Simulation summary

formula	space group	case	theory	result	experiment
Ca2Rh3Pd	R-3m, No. 166	-	r2SCAN	density of states within about 0.2 eV of the Fermi energy 0.813 states/eV per atom	-
WOBr2I2	C2/m	-	rMS-RPBEl	density of states within about 0.2 eV of the Fermi energy 0.105 states/eV per atom	-
BaCuSi	P6_3/mmc, No. 194	-	r2SCAN	density of states within about 0.2 eV of the Fermi energy 0.647 states/eV per atom; Drude plasma energy ħω_p averaged over directions 4.500 eV; ωp (basal plane) 5.322 eV; ωp ∥ c 2.025 eV; orientationally averaged ρλ figure of merit 14.57 10⁻¹⁶ Ω m²; in-plane ρ0 × λ (⊥ c) 11.00 10⁻¹⁶ Ω m²	-
HfIr	P4/mmm	-	PBEsol+SOC	density of states within about 0.2 eV of the Fermi energy 0.733 states/eV per atom; mean magnitude of the group velocity on the Fermi surface 5.136 10⁵ m/s	-
TiWVC3	P3m1, No. 156	under biaxial strain of +1% in the (10-10) plane	OFR2	density of states within about 0.2 eV of the Fermi energy 0.496 states/eV per atom	-
AgInSn2	P4/mmm, No. 123	+6.75% shear, axes [100] and [001]	AM05	density of states within about 0.2 eV of the Fermi energy 0.373 states/eV per atom; mean magnitude of the group velocity on the Fermi surface 9.534 10⁵ m/s; stress in shear 0.894 GPa	-
NbVFe	Imma, No. 74	under biaxial strain of +1.2% in the (010) plane	MS0	density of states within about 0.2 eV of the Fermi energy 0.973 states/eV per atom	-
CaZn3	Pm-3m	-	HSE06	density of states within about 0.2 eV of the Fermi energy 0.426 states/eV per atom; mean magnitude of the group velocity on the Fermi surface 9.088 10⁵ m/s	-
BaNiCuSi	P-6m2, No. 187	-	SCAN+rVV10	density of states within about 0.2 eV of the Fermi energy 0.522 states/eV per atom	-
NbCo2Cu	Fm-3m, No. 225	+1.5% biaxial (001) strain at constant perpendicular cell length	mBEEF	density of states within about 0.2 eV of the Fermi energy 0.346 states/eV per atom; mean magnitude of the group velocity on the Fermi surface 3.088 10⁵ m/s; energy relative to the unstrained structure 7.034 meV/atom; mean biaxial stress (tension positive) 6.590 GPa	-
V3C2N	Immm, No. 71	+1.5% biaxial (001) strain at constant perpendicular cell length	rVV10	density of states within about 0.2 eV of the Fermi energy 0.671 states/eV per atom	-
TaAu	Cmme, No. 67	at a pressure of 5 GPa	PBEsol	density of states within about 0.2 eV of the Fermi energy 0.688 states/eV per atom; mean magnitude of the group velocity on the Fermi surface 4.904 10⁵ m/s	-
ScAgZnAl	F-43m, No. 216	-	SCAN	density of states within about 0.2 eV of the Fermi energy 0.279 states/eV per atom; mean magnitude of the group velocity on the Fermi surface 8.638 10⁵ m/s	-
WMo7	I4/mmm, No. 139	-	MS2	density of states within about 0.2 eV of the Fermi energy 0.551 states/eV per atom	-
V3Al	P4/mmm	-2.4% biaxial strain in the (100) plane, other dimensions held	LDA	density of states within about 0.2 eV of the Fermi energy 0.755 states/eV per atom; mean magnitude of the group velocity on the Fermi surface 2.741 10⁵ m/s	-
CuNiP	P4/nmm, No. 129	-	HISS	density of states within about 0.2 eV of the Fermi energy 0.406 states/eV per atom	-
CaAgGa2Si	Imm2, No. 44	in the CaCuGa2Si lattice	HSE12+SOC	density of states within about 0.2 eV of the Fermi energy 0.150 states/eV per atom	-
HfRuVSi2	I-4m2, No. 119	-	PBEsol	density of states within about 0.2 eV of the Fermi energy 1.012 states/eV per atom; spin polarization near EF 27.74 %; Voigt–Reuss–Hill shear modulus 27.73 GPa; polycrystalline Young's modulus (Hill) 79.00 GPa; C11 195.4 GPa; C12 131.7 GPa	-
YRh3Al2	P6/mmm, No. 191	-	optB88-vdW	density of states within about 0.2 eV of the Fermi energy 0.554 states/eV per atom	-
RhNiAl2	Fm-3m, No. 225	-	LDA	density of states within about 0.2 eV of the Fermi energy 0.583 states/eV per atom; mean magnitude of the group velocity on the Fermi surface 5.110 10⁵ m/s	-
TaRuCoCu	F-43m, No. 216	-	PBEsol	density of states within about 0.2 eV of the Fermi energy 1.301 states/eV per atom; mean magnitude of the group velocity on the Fermi surface 2.171 10⁵ m/s; Voigt–Reuss–Hill shear modulus 56.30 GPa; polycrystalline Young's modulus (Hill) 156.9 GPa; C11 269.4 GPa; C12 233.0 GPa	-
ZrMo2SiC4	P3m1, No. 156	under biaxial strain of -1% in the (10-10) plane	PBEsol	density of states within about 0.2 eV of the Fermi energy 0.338 states/eV per atom; energy relative to the unstrained structure 2.090 meV/atom; mean biaxial stress (tension positive) -2.737 GPa	-
Au5Al3	Cmmm	-	MN12-SX	density of states within about 0.2 eV of the Fermi energy 0.184 states/eV per atom	-
NiIr7	Fm-3m, No. 225	-	PBEsol	density of states within about 0.2 eV of the Fermi energy 1.087 states/eV per atom; spin polarization near EF 2.54 %; largest on-site spin moment 0.888 μB	-
Fe3Ge	Pm-3m, No. 221	+1.6% biaxial (001) strain at constant perpendicular cell length	r2SCAN	density of states within about 0.2 eV of the Fermi energy 0.393 states/eV per atom; mean magnitude of the group velocity on the Fermi surface 5.415 10⁵ m/s; spin polarization near EF 3.26 %; largest on-site spin moment 2.787 μB; energy relative to the unstrained structure 6.671 meV/atom; mean biaxial stress (tension positive) 5.422 GPa	unstrained Fe3Ge (Pm-3m): ordered moment = 2.2 μB (for Fe, by magnetisation measurements)
Al5Sn	Cmmm, No. 65	in the Al5Ge lattice	r2SCAN	density of states within about 0.2 eV of the Fermi energy 0.374 states/eV per atom; Drude plasma energy ħω_p averaged over directions 11.48 eV; orientationally averaged ρλ figure of merit 5.730 10⁻¹⁶ Ω m²	-
Ag2In3	P-3m1, No. 164	-	rev-vdW-DF2	density of states within about 0.2 eV of the Fermi energy 0.402 states/eV per atom	-
Ti2CuPd5	I4/mmm, No. 139	under biaxial strain of -1.2% in the (001) plane	HSEsol	density of states within about 0.2 eV of the Fermi energy 0.277 states/eV per atom; spin polarization near EF 80.50 %; largest on-site spin moment 0.619 μB; energy relative to the unstrained structure 3.041 meV/atom; mean biaxial stress (tension positive) -3.050 GPa	-
orthorhombic OsB2	Pmmn, No. 59	at a pressure of 1.5 GPa	revTPSS	density of states within about 0.2 eV of the Fermi energy 0.200 states/eV per atom	-
TiMnTe4	P-3m1, No. 164	-	r2SCAN	density of states within about 0.2 eV of the Fermi energy 0.489 states/eV per atom; spin polarization near EF 52.89 %; largest on-site spin moment 3.621 μB	-
TiSn2Se6	C2/m, No. 12	-	rVV10	density of states within about 0.2 eV of the Fermi energy 0.356 states/eV per atom	-
tetragonal Fe2B	I4/mcm	-	PBEsol+SOC	density of states within about 0.2 eV of the Fermi energy 0.785 states/eV per atom; largest on-site spin moment 1.904 μB; largest single-atom μ_orb (magnitude) 0.047 μB	ordered moment = 1.9 μB (tetragonal CuAl2-type, for Fe)